Simulation summary

Ag2TcCl6 (space group P-31m) | r2SCAN+rVV10 | V/N 22.3 Å³ per atom
Li5Tl3Br12 (space group P-1) | hybrid DFT (HSE06) | calculated smallest direct gap 2.47 eV
Ca2SbF4 (space group R-3m) | DFT (r2SCAN) | V/N 17.0 Å³ per atom
CuO (space group P4/mbm) | DFT (r2SCAN) | crystal density 6.51 g cm⁻³ | DOS at the Fermi level 0.054 per eV per atom [experiment: CuO (tenorite, C2/c): density = 6450 kg/m³]
CaRh2B2 (space group Fddd) | DFT (PBE) | crystal density 6.10 g cm⁻³ | cohesive energy 5.78 eV atom⁻¹ | DOS at the Fermi level 0.18 per eV per atom
CsTiCl3 (space group P-6m2) | DFT (PBE) | largest atom-resolved magnetic moment 0.70 Bohr magnetons | net magnetization 0.00 T | energy change from FM to the most stable non-FM ordering -3 meV per magnetic atom
W4FeCoB4 (space group P4/m) | r2SCAN with spin-orbit coupling in second variation | r2SCAN orbital moment on the atom with the largest magnetic moment 0.116 Bohr magnetons
CaCdO2 (space group R-3m) | r2SCANh | calculated VBM–CBM gap 3.26 eV [experiment: Cd0.5Ca0.5O (alloy, Fm-3m): optical gap = 2.83 eV]
La2Ni7 (space group R-3m) | DFT (r2SCAN) | largest atom-resolved magnetic moment 0.46 Bohr magnetons | net magnetization 0.12 T | magnitude of the spin polarization at the Fermi level 42 % [experiment: La2Ni7 (P63/mmc): saturation moment per atom = 0.06778 μB (polycrystal, in a saturating field, 5 K, magnetisation to 9 T); La2Ni7 (hexagonal Ce2Ni7 type, P63/mmc): ordered moment = 0.08 μB (powder, for Ni, magnetization curves)]
Li2SnSe3 (space group P-31m) | PBEsol, harmonic | lowest Γ-point optical phonon frequency (PBEsol, negative if imaginary) 64 cm^-1 | PBEsol wavenumber of the highest mode at q = 0 with no LO-TO correction 329 cm^-1 | minimum phonon wavenumber over wave vectors that double the unit cell (DFT-PBEsol, negative when imaginary) 32 cm^-1 | PBEsol frequency of the most unstable phonon mode (negative, or 0 if no mode is unstable) 0 cm^-1 | maximum phonon frequency (PBEsol) 348 cm^-1 | average phonon frequency (PBEsol) 158 cm^-1
LuY2Pt2 (space group P4/mbm) | DFT (r2SCAN) | net magnetic moment μ 0.00 Bohr magnetons per atom
RbBaHgBi (space group F-43m) | DFT (r2SCAN) | V/N 39.1 Å³ per atom
Cs3Lu7Se12 (space group Pnnm) | r2SCAN+rVV10 | crystal density 6.58 g cm⁻³ | decomposition energy (negative if stable) 1 meV/atom | cohesive energy 5.09 eV atom⁻¹
LiBH4 (space group I-4) | DFT (r2SCAN) | crystal density 0.72 g cm⁻³ | decomposition energy (negative if stable) 24 meV/atom | cohesive energy 3.20 eV atom⁻¹ [experiment: LiBH4 (phase not stated): density = 0.66 g/cm³ (298 K, orthorhombic)]
Li4BeN2 (space group R-3m) | the RPA on formation and cohesion (on PBEsol's orbitals) | ΔE_f^RPA -0.67 eV atom⁻¹ | E_coh (RPA) 3.34 eV atom⁻¹
BaHI (space group P4/nmm) | r2SCAN+rVV10 | crystal density 5.16 g cm⁻³ | decomposition energy (negative if stable) -51 meV/atom | cohesive energy 3.47 eV atom⁻¹ [experiment: density = 4.8 g/cm³ (PbClF type, 298 K)]
CsAs3O4Cl2 (space group P1) | r2SCANh | calculated smallest direct gap 4.99 eV | crystal density 3.34 g cm⁻³
CaCrO3 (space group Pnma) | DFT (r2SCAN) | transport spin polarization for the optimal current direction 0.0 % | max. AM spin splitting 0.00 eV | mean altermagnetic band splitting 0.000 eV | stabilization energy of the best altermagnetic state over the best non-altermagnetic state -0.9 meV per magnetic atom
Rb4RaAs2 (space group I2_12_12_1) | r2SCAN+rVV10 | V/N 40.0 Å³ per atom
CeRh3C (space group Pm-3m) | DFT (r2SCAN) | heat of formation -0.41 eV atom⁻¹
CaGdMg2 (space group Fm-3m) | DFT (PBE) | heat of formation -0.08 eV atom⁻¹
ZrPdAuSi2 (space group I-4m2) | DFT (PBE) | compression modulus 153 GPa
Ra2NdBiO6 (space group R-3m) | DFT (r2SCAN) | first-step weight loss due to O2 release 1.8 %
ThOTe (space group P4/nmm) | r2SCAN+rVV10 | V/N 21.7 Å³ per atom [experiment: volume = 21.47 Å³/atom (diffraction)]